Computed values

1. NiCoPdPt3Si3Ge3 (Pm), periodic 1/1 multilayer: HSE average volume per atom 14 Å3/atom
2. ZrRb2Br6 (Fm-3m): LDA average volume per atom 29 Å3/atom
3. InCdNaS3 (Cm): r²SCAN average volume per atom 26 Å3/atom
4. Na2K2PoTe (P4mm), periodic 1/1 multilayer: PET-MAD-S 1.6 (machine-learned potential) average volume per atom 36 Å3/atom
5. SrO2 (C2/c): MACE-MPA-0 (machine-learned potential) average volume per atom 16 Å3/atom [experimental value: SrO2 (I4/mmm): volume = 13.76 Å³/atom (diffraction)]
6. Sn4Pb2S4TeSe (Cm), periodic 2/2 multilayer: PET-MAD-S 1.6 (machine-learned potential) average volume per atom 29 Å3/atom
7. AuCsSe2 (P4/mbm): r²SCAN average volume per atom 33 Å3/atom
8. IrCo4Ni (C2): GGA-PBEsol average volume per atom 11 Å3/atom
9. RhPtAg (P2/c), 2 + 2 superlattice: GGA-PBEsol average volume per atom 15 Å3/atom
10. BaSrMgZnN (Pmmm), 3 + 3 superlattice: HSE12 average volume per atom 26 Å3/atom
11. SnPtSrSiGe (P4mm), periodic 1/1 multilayer: r²SCAN average volume per atom 22 Å3/atom
12. SnNi6Sb (P-6m2), periodic 1/1 multilayer: PET-OMat-S (machine-learned potential) average volume per atom 13 Å3/atom
13. Sn4Ga2ZrHf (Cmmm), periodic 1/1 multilayer: r²SCAN average volume per atom 21 Å3/atom
14. Zn2Ru4VNb (P4/mmm), periodic 1/1 multilayer: GGA-PBEsol average volume per atom 14 Å3/atom
15. In2Ag (P63/mmc): r2SCAN+SOC average volume per atom 22 Å3/atom [experimental value: In2Ag (I4/mcm): volume = 22.17 Å³/atom (diffraction)]
16. MoNbC2 (P63/mmc): vdW-DF average volume per atom 11 Å3/atom
17. PtPdV6 (P-4m2), periodic 2/2 multilayer: GGA-PBEsol average volume per atom 13 Å3/atom
18. NiW4 (I4/m): GGA-PBEsol average volume per atom 15 Å3/atom
19. MgIr2CoC (P4/mmm): MACE-MPA-0 (machine-learned potential) average volume per atom 13 Å3/atom
20. HgGeBiSb (I212121), 1 + 1 superlattice: GGA-PBEsol average volume per atom 33 Å3/atom
21. V3Cr3Au2 (R-3), 2 + 2 superlattice: GGA-PBEsol average volume per atom 13 Å3/atom
22. AlNbO4 (Fd-3m): r²SCAN average volume per atom 12 Å3/atom
23. Nb4ZrHfN2 (P4mm), periodic 1/1 multilayer: PET-OMAD-S (machine-learned potential) average volume per atom 15 Å3/atom
24. full-Heusler Ru2VSi: PET-OMat-S (machine-learned potential) (remark: not the ground state) average volume per atom 13 Å3/atom
25. MgZnSbN3 (Cm), 1 + 1 superlattice: GGA-PBEsol average volume per atom 13 Å3/atom
26. InMn3Cr2 (P4/mmm): MACE-MPA-0 (machine-learned potential) average volume per atom 13 Å3/atom
27. In4AuRh (P4/mmm): r²SCAN average volume per atom 22 Å3/atom
28. TaSeS (R3m), periodic 1/1 multilayer: rev-vdW-DF2 average volume per atom 21 Å3/atom
29. AgLaO2 (P2/c): r²SCAN average volume per atom 18 Å3/atom
30. Co2Ta2TiZr (Cmme), periodic 2/2 multilayer: EAM (force field) average volume per atom 16 Å3/atom
31. ramsdellite TiO2: r²SCAN average volume per atom 11 Å3/atom [experimental value: volume = 11.43 Å³/atom (diffraction)]
32. Hf2MgC (R-3m): GGA-PBEsol average volume per atom 18 Å3/atom